First-principles data

When hexagonal Ga1 N2 Si1 Ta4 (P-6m2) (on the lattice of V4GaSiN2) is calculated with HSE06, the theoretical band gap is 0.00 eV. When orthorhombic ordered In0.8Al0.2N (Imm2) (+2.4% uniaxial strain along [010], other dimensions held) is calculated with r²SCAN, the energy relative to the unstrained structure is 6.882 meV per atom and the σ_uniaxial (tensile > 0) is 6.258 GPa. We ran HSE12 on orthorhombic ordered Cd0.25Mg0.75Te (Pmm2) and found that its theoretical Eg (direct) is 3.008 eV. Measurements on Cd0.25Mg0.75Te (alloy, F-43m) find a band gap of 2.8 eV (film). When Ca4Sn2Te7Se (Pm) is calculated with PBEsol, the E_f is -0.96 eV per atom. When rock-salt InAs (Fm-3m) is calculated with HISS, the mean density of states in a window of roughly ±0.4 eV centred on EF is 0.386 states/eV per atom and the maximum zone-centre phonon frequency ω_max of the modelled cell is 169.5 cm-1. When wurtzite ZnTe (P63mc) (+4.5% uniaxial strain along [0001]) is calculated with bond-order (force field), the atomic volume is 28.0 Å³/atom. Experiment gives unstrained ZnTe (P63mc) a volume of 27.59 Å³/atom (diffraction). We ran PET-MAD-S 1.6 (machine-learned potential) on trigonal Cd3 Se2 Te4 Zn3 (P3m1) and found that its atomic volume is 29.8 Å³/atom. We ran TPSS on hexagonal N1 P1 V2 (P63/mmc) and found that its atomic volume is 10.9 Å³/atom.